C$_6$H$_7$ClN$_4$O$_2$ in C2/c, monoclinic by r2SCAN+rVV10 -> average volume per atom 9.7 A^3/atom [experimental value: volume = 10.18 Å³/atom (120 K, diffraction)]